Computed values

crystal	space group	system	method	remark	volume [Å³ per atom]	observed
Y2InGaS6	P-6m2, #187	at 6 GPa	LDA	-	21.3	-
ZrSi3O8	Fmm2, #42	-	PET-MAD-S 1.6+D3(BJ) (machine-learned potential)	-	20.3	-
Sr2ZrHfO6	P4mm, #99	-	MACE-MPA-0 (machine-learned potential)	-	14.6	-
Li2TaSbO6	R-3, #148	-	PBEsol	-	10.5	-
Cr3MoO12	Pmm2, #25	-	r2SCAN	-	13.6	-
4H-SrMnO3	P63/mmc	+2.4% uniaxial strain along [1-100]	PBEsol	not the ground state	11.7	unstrained SrMnO3 (P63/mmc): volume = 11.64 Å³/atom (diffraction)
SnPtTe4	P2/m, #10	-3% biaxial strain in the (010) plane	LDA	-	25.9	-
K5AuCSe	R3m, #160	-	PBE	doubtful	40.7	-